Relaxed structures from a DFT study of P on Mo's site in MoS2 (R3m)

They can include metastable forms and reference structures, such as a clean host or a free molecule. Learned potentials proposed many of the starting structures, and made any amorphous part.

A periodic cell (Mo15PS32, charge -1), relaxed in r2SCAN+rVV10:
48
Lattice="6.3508 -3.6667 -6.1949 0 7.3333 -6.1949 6.3508 3.6667 6.1949" pbc="T T T"
S 6.351 3.668 -7.761
S 6.352 -1.851 -7.676
S 1.564 6.429 -7.679
S 11.14 6.428 -7.681
Mo 3.198 1.843 -6.211
Mo 6.351 1.836 -6.209
Mo 9.504 1.844 -6.211
Mo 4.765 4.584 -6.211
Mo 7.937 4.584 -6.212
Mo 6.351 7.305 -6.211
S 11.14 6.428 -4.75
S 6.351 -1.849 -4.744
S 6.351 3.672 -4.658
S 1.562 6.429 -4.75
S 4.771 0.944 -4.634
S 7.931 0.945 -4.634
S 3.201 3.658 -4.641
S 9.502 3.659 -4.641
S 4.779 6.408 -4.645
S 7.925 6.408 -4.646
S 4.779 -0.926 -1.581
S 7.923 -0.926 -1.582
S 3.181 1.836 -1.561
S 6.351 1.824 -1.559
S 9.521 1.837 -1.563
S 1.58 4.611 -1.589
S 4.756 4.584 -1.564
S 7.947 4.585 -1.564
S 11.123 4.61 -1.589
S 3.148 7.321 -1.589
S 6.352 7.32 -1.57
S 9.555 7.322 -1.589
Mo 3.24 0.001 -0.014
Mo 9.463 0.001 -0.017
Mo 4.761 2.75 -0.014
Mo 1.622 2.807 -0.013
Mo 7.941 2.75 -0.015
Mo 11.08 2.807 -0.014
Mo 6.351 5.496 -0.016
Mo 4.737 8.186 -0.021
Mo 7.966 8.187 -0.019
P 6.351 10.967 -0.031
S 3.182 1.836 1.535
S 6.352 1.824 1.53
S 9.52 1.836 1.533
S 4.756 4.587 1.536
S 7.947 4.586 1.536
S 6.351 7.324 1.532

A periodic cell (Mo15PS32, charge -3), relaxed in r2SCAN+rVV10 with forces of up to 0.21 eV/Å left:
48
Lattice="6.3508 -3.6667 -6.1949 0 7.3333 -6.1949 6.3508 3.6667 6.1949" pbc="T T T"
S 4.775 0.932 -7.759
S 7.924 0.933 -7.759
S 3.195 3.656 -7.758
S 6.35 3.671 -7.766
S 9.504 3.657 -7.757
S 1.647 6.394 -7.765
S 4.781 6.398 -7.767
S 7.919 6.396 -7.766
S 11.053 6.393 -7.764
S 6.349 -1.785 -7.736
Mo 4.761 -0.879 -6.19
Mo 7.937 -0.879 -6.189
Mo 3.188 1.838 -6.198
Mo 9.511 1.839 -6.197
Mo 6.349 1.851 -6.197
Mo 1.613 4.552 -6.199
Mo 4.774 4.576 -6.198
Mo 7.926 4.576 -6.197
Mo 11.085 4.551 -6.198
Mo 3.244 7.31 -6.192
Mo 6.35 7.293 -6.196
Mo 9.455 7.31 -6.192
S 6.35 -1.77 -4.638
S 4.773 0.94 -4.629
S 7.926 0.94 -4.629
S 3.192 3.657 -4.638
S 6.349 3.672 -4.629
S 9.507 3.656 -4.636
S 1.651 6.384 -4.621
S 4.784 6.395 -4.624
S 7.916 6.395 -4.623
S 11.049 6.385 -4.621
S 4.76 4.569 -1.551
S 7.939 4.569 -1.551
S 6.349 7.328 -1.558
S 3.155 1.825 -1.535
S 6.349 1.81 -1.547
S 9.543 1.824 -1.535
Mo 4.759 2.737 0.001
Mo 7.939 2.737 0.001
Mo 6.35 5.487 0
P 6.348 10.499 -0.01
S 3.157 1.825 1.54
S 6.349 1.812 1.549
S 9.541 1.825 1.54
S 4.76 4.573 1.551
S 7.939 4.573 1.552
S 6.35 7.33 1.553
